compound; symmetry; functional; elastic tensor component C33 [GPa]; elastic tensor component C44 [GPa]; elastic tensor component C66 [GPa]; measured
bcc niobium; -; PBE; 246; 16.6; 16.6; C44 28.7 GPa (single crystal, 300 K)
ZrSiO4 (zirconium silicate); I41/amd; r2SCAN; 480; 110; 49.0; C33 489.6 GPa (zircon), C44 113.6 GPa (zircon, single crystal, set iii of three), C66 48.5 GPa (ultrasonic pulse superposition and phase comparison)
rock-salt tantalum carbide; Fm-3m; revPBE+D3; 805; 186; 186; C44 153 GPa (B1, single crystal, ultrasonics)
zinc-blende indium arsenide; -; MS2; 79.4; 36.8; 36.8; C44 39.6 GPa (single crystal, 300 K)